SCAN gives B₅AlN₄As₂ (space group R3) a directionally averaged hole effective mass (harmonic mean) of 0.451 m_0.
rev-vdW-DF2 gives SiH₈ (space group I4̄m2) (at 0.5 GPa) a lowest optical phonon frequency at Γ (imaginary shown as negative) of 77.18 1/cm.
PET-OMat-S (machine-learned potential) predicts that AuCuV₁₀ (space group C2/m) (+3% shear strain between [010] and [100]) has a ΔE vs. the undeformed cell of 2.446 meV/atom and a shear stress of 1.931 GPa.
Stillinger-Weber (force field) predicts that HgZn₇Se₇Te (space group P3m1) (+1% uniaxial strain along [0001]) has a V/N of 24.3 Å^3/atom.
GGA-PBEsol gives SiGeO4 (space group I-4) a lowest photon energy hν with α ≥ 10 μm⁻¹ of 5.626 eV, a 589 nm reflectivity of 6.062 %, a RI at 589 nm of 1.653, an optical constant k at λ = 589 nm of 0.000 and a RI at 193 nm of 2.071.
MEAM (force field) gives FeCoNi6 (space group Cmcm) (+1% biaxial strain in the (010) plane) a V/N of 11.2 Å^3/atom.
SevenNet-0 (machine-learned potential) predicts that Cu₂AgRh (space group Pmm2) has a heat of formation of 0.15 eV per atom.
HSE03 predicts that Mo2Re2S3Te5 (space group P3m1) (at 1.5 GPa) has a highest spin moment of any atom of 0.777 μ_B.
Experimentally, Pb2SnO4 (lead-tin yellow type I, P42/mbc) at ambient pressure has a refractive index of 2.29 (at 589 nm). B3LYP gives lead-tin yellow type I (space group I4/mmm) (at 3 GPa) a lowest photon energy hν with α ≥ 10 μm⁻¹ of 3.806 eV, a 589 nm reflectivity of 17.22 %, a RI at 589 nm of 2.419, an optical constant k at λ = 589 nm of 0.000, a RI at 193 nm of 2.595 and an optical constant k at λ = 193 nm of 1.236.
In the lab, ZnSiO3 (C2/c) shows a volume of 11.05 Å³/atom (diffraction). SOGGA gives ZnSiO3 (space group Amm2) a V/N of 13.0 Å^3/atom.
HSE06+D3(BJ) predicts that Lu₂CCl₂ (space group P3̄m1) (on the lattice of Sc2CCl2) has a calculated band gap Eg of 1.13 eV.
DFT-LDA predicts that AlInTe₂ (space group R3m) has a calculated band gap Eg of 0.00 eV.
HSE06 hybrid DFT predicts that FeTa₇ (space group Im3̄m) has a calculated band gap Eg of 0.00 eV.
GGA-PBEsol predicts that ZnRh₆Ir (space group P4/mmm) has a c44 of 168.9 GPa, a VRH Poisson's ratio of 0.277, a speed of sound (longitudinal, polycrystalline) of 5.900 km s⁻¹, a speed of sound (shear waves, polycrystal) of 3.278 km s⁻¹ and an elastic Debye temperature θD of 456.0 K.
HSE06 hybrid DFT predicts that Hg₂PoTe (space group P4/mmm) has a DOS near EF (about ±0.2 eV) of 0.463 states/eV per atom and an average band velocity magnitude at EF of 8.026 10⁵ m/s.
LAK gives AlInScN₃ (space group P3m1) (+1.2% uniaxial strain along [0001]) an electron band mass of 0.34 m_0.